DFT results

Calculations on ZrAl3 in Pm-3m, No. 221 (cell parameters taken from ZrIr3) with PBEsol yield an average nearest-neighbor distance of 2.781 Å and an avg. NN distance at the Al site (12 neighbors) of 2.781 Å.
Calculations on Ta in Im-3m with r2SCAN yield an EPC constant λ of 1.022 and a mean free path of electrons at 300 K of 3.338 nm. When it is measured, the electron–phonon coupling constant is 0.69 (tunnelling).
Calculations on CSi7 in P3m1, No. 156 with PBEsol yield an elastic modulus C33 of 261.7 GPa, an elastic modulus C44 of 52.55 GPa, a Poisson's ratio from the Hill-averaged bulk and shear moduli of 0.257, a H_V (empirical estimate) of 8.877 GPa, an aggregate compressional wave velocity V_P of 8.510 km/s and a shear sound speed (polycrystalline) of 4.869 km/s.
With PET-OMAD-S (machine-learned potential), we obtain for TiTaAg2 in P-6m2, No. 187 a Voigt–Reuss–Hill shear modulus of 39.62 GPa, a polycrystalline Young's modulus (Hill) of 108.4 GPa, an elastic modulus C11 of 207.7 GPa, an elastic modulus C12 of 154.1 GPa, an elastic modulus C13 of 66.78 GPa and an elastic modulus C33 of 248.6 GPa.
Calculations on Al (biaxially strained by +1.6% in the (111) plane) with SevenNet-l3i5 (machine-learned potential) yield an atomic volume of 16.7 Å³ per atom. Experimentally, unstrained Al (Fm-3m) has a volume of 16.60 Å³/atom (diffraction).
Calculations on L10 PdAu with PET-OMAD-S (machine-learned potential) yield an atomic volume of 15.7 Å³ per atom.
Calculations on YLiGe in P6_3mc, No. 186 with PBEsol yield a wavenumber of the lowest-lying optical phonon at the Brillouin zone centre (negative if imaginary) of 33.84 1/cm.
Calculations on HfZrCN in P4/mmm, No. 123 with r2SCAN yield an elastic modulus C13 of 112.5 GPa, an elastic modulus C33 of 552.6 GPa, an elastic modulus C44 of 183.1 GPa, a Poisson's ratio from the Hill-averaged bulk and shear moduli of 0.197, an aggregate compressional wave velocity V_P of 7.195 km/s and a shear sound speed (polycrystalline) of 4.418 km/s.
With bond-order (force field), we obtain for ZnTe (biaxially strained by -0.5% in the (110) plane) an atomic volume of 27.2 Å³ per atom. When unstrained ZnTe (F-43m) is measured, the volume is 28.22 Å³/atom (diffraction).
Calculations on NaTlO2 in R-3m, No. 166 with PBEsol yield an electron band mass of 0.23 mₑ.
Calculations on zinc-blende ZnSe in F-43m (+2% biaxial strain in the (110) plane) with HSE03 yield a calculated minimum vertical band gap of 2.057 eV. Measurements on unstrained ZnSe (F-43m) find a band gap of 2.7 eV (bulk).
Calculations on LaCdGe in P63mc with PET-OMAD-S (machine-learned potential) yield an atomic volume of 25.1 Å³ per atom.